With hybrid DFT (HSE06), we obtain for Hf2Zr2Co4ZnCd (C2) a density of states within about 0.4 eV of the Fermi level of 0.475 states/eV per atom and an energy of mixing from HfZrCo2Zn and HfZrCo2Cd in the Imm2 structure of -4.972 meV/atom.
Calculations on MgHfAsP (P2/m) with DFT (r2SCAN) yield a density of states within about 0.4 eV of the Fermi level of 0.138 states/eV per atom, a highest zone-centre vibration of the computed cell of 308.1 cm⁻¹ and an energy of mixing from MgHfAs2 and MgHfP2 in the R-3m structure of 9.669 meV/atom.
With HSE06+D3(BJ), we obtain for the mercury gallium bromide HgGaBr4 (P-1) (on the lattice of HgGaCl4) (remark: without LO-TO splitting) a highest zone-center phonon of 309 cm⁻¹.
With DFT (r2SCAN), we obtain for Nb3Fe3Ni3In2Ga (Imm2) a density of states within about 0.4 eV of the Fermi level of 0.519 states/eV per atom, a spin polarisation near the Fermi level of -9.71 %, a highest zone-centre vibration of the computed cell of 241.3 cm⁻¹, a largest spin moment on one atom of 1.804 μB and an energy of mixing from NbFeNiGa and NbFeNiIn in the F-43m structure of 6.899 meV/atom.
Calculations on the hafnium titanium selenide HfTi2Se6 (P-31m) with rVV10 yield a density of states within about 0.4 eV of the Fermi level of 0.377 states/eV per atom.
Calculations on intermetallic Mg2AuAg (Fm-3m) with DFT (r2SCAN) yield a formation energy of -0.44 eV per atom.
Calculations on BaSr2Pb3SeS5 (Cm) with DFT (PBEsol) yield a volume of 27.6 Å³ per atom.
Calculations on PdAu2AgIn (P3m1) with DFT (r2SCAN) yield a calculated band gap of 0.00 eV.
Calculations on intermetallic ZrRhAl5 (P4/mmm) with hybrid DFT (HSE06) yield a formation energy of -0.75 eV per atom.
Calculations on spinel zinc gallate (-0.5% uniaxial strain along [111]) with DFT (PBEsol) yield a volume of 10.3 Å³ per atom.
Calculations on Y2Ag2Ga (Cmmm) with DFT (LDA) (remark: doubtful: it includes the strain energy of another functional's geometry) yield a formation energy of -0.40 eV per atom.
With DFT (PBEsol), we obtain for RuIrGa2 (P4/mmm) an elastic Debye temperature of 389.8 K.
With HSE06+D3, we obtain for hafnium trisulfide (P2_1/m) a calculated band gap of 1.93 eV. As measured, HfS3 (P21/m) has a band gap of 2.45 eV (monoclinic P2_1/m, single crystal, UV-VIS absorption).
Calculations on the barium mercury fluoride BaHgF4 (P4/mmm) with DFT (PBEsol) yield a static dielectric constant of 11.2.
Calculations on the indium aluminum arsenide In2Al5As7 (I-4m2) with hybrid DFT (HSE06) yield a calculated band gap of 1.89 eV.
Calculations on alpha-magnesium sulfate (at 7.5 GPa) with DFT (PBEsol) yield a volume of 10.2 Å³ per atom. In experiments on MgSO4 (Cmcm) at ambient pressure, the volume is 10.96 Å³/atom (4 K, diffraction).
Calculations on KSrNb2O6 (P4/mmm) with hybrid DFT (HSE06) yield a density of states within about 0.2 eV of the Fermi level of 0.156 states/eV per atom.
With hybrid DFT (HSE06), we obtain for intermetallic MnAgGa (P6_3/mmc) a density of states within about 0.2 eV of the Fermi level of 0.276 states/eV per atom, a spin polarisation near the Fermi level of -16.34 % and a largest spin moment on one atom of 4.473 μB.
With DFT (r2SCAN), we obtain for the sodium silver aluminum fluoride NaAg2AlF6 (R-3) a lowest optical phonon at the zone centre (negative if imaginary) of -26.21 cm⁻¹, a mean electronic relative permittivity of 2.460, a long-wavelength refractive index (mean over directions) of 1.568 and a birefringence (extraordinary less ordinary index) of 0.001.
With G0W0+BSE, we obtain for potassium cyanide (Pnma) a binding energy of the lowest direct exciton of 4.213 eV, an energy of the lowest bright exciton of 5.357 eV and a refractive index at 589 nm with excitons of 1.304. In experiments on KCN (cubic, Fm-3m), the refractive index is 1.41 (at 589 nm).
With WC, we obtain for Rb2AuBr (Cmcm) a calculated smallest direct gap of 0.182 eV.
With DFT (r2SCAN), we obtain for PbCd3SeS3 (Cm) a highest zone-centre vibration of the computed cell of 283.1 cm⁻¹ and an energy of mixing from PbCd3Se4 and PbCd3S4 in the I-42m structure of -4.765 meV/atom.
With HSE06@PBE, we obtain for KNa2Sb (Fm-3m) (-0.8% biaxial strain in the (001) plane) a calculated band gap of 1.48 eV. Experiment gives KNa2Sb (cubic, AlCu2Mn type, Fm-3m) a band gap of 1.0 eV (p-type).
With DFT (LDA), we obtain for Cu2CdSnSeTe3 (Cm) a volume of 27.6 Å³ per atom.